Simulation summary

According to PBEsol, RbHgScF6 in P312 (+1.2% uniaxial strain along [11-20]) (remark: without LO-TO splitting) has an ω_max(Γ) of 469 cm-1. According to HSE06, Rb2Na2TiTe4 in C222 (remark: without LO-TO splitting) has an ω_max(Γ) of 290 cm-1. According to PET-MAD-S 1.6 (machine-learned potential), Be4ZrTi in Immm (+1% biaxial strain in the (001) plane) (remark: without LO-TO splitting) has an ω_max(Γ) of 607 cm-1. At the B1WC level, CsFeF6 in R-3m (remark: without LO-TO splitting) shows an ω_max(Γ) of 695 cm-1. When unstrained GaSb (zinc blende, F-43m) is measured, the highest zone-centre phonon is 225.6 cm⁻¹ (Raman scattering). According to r2SCAN, gallium(III) antimonide (+3.6% shear strain between [001] and [110]) (remark: without LO-TO splitting) has an ω_max(Γ) of 227 cm-1. According to PET-OMAD-S (machine-learned potential), MgBe3Se3Te in Pmm2 (remark: without LO-TO splitting) has an ω_max(Γ) of 552 cm-1. According to HSE06, Zr2AgZn in P4/mmm (remark: without LO-TO splitting) has an ω_max(Γ) of 180 cm-1. According to MACE-MPA-0 (machine-learned potential), Ti6Ga2C in P4/mmm (remark: without LO-TO splitting) has an ω_max(Γ) of 523 cm-1. At the r2SCAN level, In3Al5P6As2 in R3m (remark: without LO-TO splitting) shows an ω_max(Γ) of 467 cm-1. According to HSE06, manganese aluminum in Pm-3m (+2% biaxial strain in the (111) plane) (remark: without LO-TO splitting) has an ω_max(Γ) of 287 cm-1. According to r2SCAN, K2GeH6 in Fm-3m (on the lattice of K2SiH6) (remark: without LO-TO splitting) has an ω_max(Γ) of 1717 cm-1. At the PET-OMat-S (machine-learned potential) level, Sr2Au3Pb in R-3m (on the lattice of Sr2Au3Ge) (remark: without LO-TO splitting) shows an ω_max(Γ) of 170 cm-1. According to PBEsol+D3, BaZnBiF in P4/nmm (remark: without LO-TO splitting) has an ω_max(Γ) of 244 cm-1. At the rVV10 level, HfTi2Te6 in P-31m (-1% biaxial strain in the (0001) plane) (remark: without LO-TO splitting) shows an ω_max(Γ) of 236 cm-1. At the MACE-MPA-0+D3(BJ) (machine-learned potential) level, YAuOS in Cmme (remark: without LO-TO splitting) shows an ω_max(Γ) of 470 cm-1. At the r2SCAN level, InGa3N4 in Pmm2 (remark: without LO-TO splitting) shows an ω_max(Γ) of 685 cm-1. According to r2SCAN, VRuNi2 in P4/mmm (remark: without LO-TO splitting) has an ω_max(Γ) of 275 cm-1. At the PET-MAD-S 1.6 (machine-learned potential) level, NbIr2Al in Fm-3m (remark: without LO-TO splitting) shows an ω_max(Γ) of 252 cm-1. At the MACE-MPA-0 (machine-learned potential) level, ZrTa2Ga4 in I4/mmm (remark: without LO-TO splitting) shows an ω_max(Γ) of 227 cm-1. At the r2SCAN level, GeSi13 in R3m (remark: without LO-TO splitting) shows an ω_max(Γ) of 515 cm-1. According to r2SCAN, MgRuAl in Pmmm (remark: without LO-TO splitting) has an ω_max(Γ) of 396 cm-1. At the PBEsol level, Zr4SnGe in Imma (remark: without LO-TO splitting) shows an ω_max(Γ) of 245 cm-1. At the PBEsol level, W3S8O in Cmmm (at 2 GPa) (remark: without LO-TO splitting) shows an ω_max(Γ) of 550 cm-1. At the HISS level, LaCuAs in P63/mmc (on the lattice of LaAgAs) (remark: without LO-TO splitting) shows an ω_max(Γ) of 155 cm-1.